{"compound": "CaCu2O3", "space_group": "Cmmm", "method": "MACE-MPA-0 (machine-learned potential)", "volume [Å³ per atom]": 12.2}
{"compound": "Zn6Se2TeS3", "space_group": "P1", "method": "PBEsol", "volume [Å³ per atom]": 21.6}
{"compound": "GaScAl3N5", "space_group": "P1", "method": "r2SCAN", "volume [Å³ per atom]": 11.3}
{"compound": "Hf4CuGeN2", "space_group": "P-6m2", "method": "r2SCAN", "volume [Å³ per atom]": 15.0}
{"compound": "La3YAl8", "space_group": "P3m1", "method": "r2SCAN", "volume [Å³ per atom]": 22.0}
{"compound": "CsAg2Cl2I", "space_group": "P2_1/m", "method": "PBEsol", "volume [Å³ per atom]": 31.7}
{"compound": "Ga2Al3P3As2", "space_group": "R3m", "system": "+1% biaxial strain parallel to (0001)", "method": "MACE-MPA-0 (machine-learned potential)", "volume [Å³ per atom]": 22.2}
{"compound": "3R-NbSe2", "method": "rVV10", "volume [Å³ per atom]": 22.8, "measured": "volume 21.62 Å³/atom (diffraction)"}
{"compound": "ScInN2", "space_group": "P-4m2", "system": "+0.75% uniaxial strain parallel to [001]", "method": "r2SCAN", "volume [Å³ per atom]": 15.1}
{"compound": "In3Al3P2Sb4", "space_group": "P3m1", "system": "at 3 GPa", "method": "r2SCAN", "volume [Å³ per atom]": 27.7}
{"compound": "Cu2CdGeSSe3", "space_group": "Cm", "system": "under 4 GPa", "method": "BEEF-vdW", "volume [Å³ per atom]": 22.1}
{"compound": "BaMg2P2", "space_group": "P-3m1", "method": "r2SCAN", "volume [Å³ per atom]": 25.0}
{"compound": "In3GaN3Sb", "space_group": "R3m", "method": "r²SCAN+SOC", "volume [Å³ per atom]": 18.4}
{"compound": "FeRu3Si4", "space_group": "Im-3m", "method": "r2SCAN", "volume [Å³ per atom]": 11.9}
{"compound": "Cd4Se3Te", "space_group": "R3m", "method": "Stillinger-Weber (force field)", "volume [Å³ per atom]": 29.2}
{"compound": "ZrS", "space_group": "P4/nmm", "system": "+1% biaxial strain parallel to (001)", "method": "PBEsol", "volume [Å³ per atom]": 17.5, "measured": "unstrained ZrS (P4/nmm): volume 19.88 Å³/atom (diffraction)"}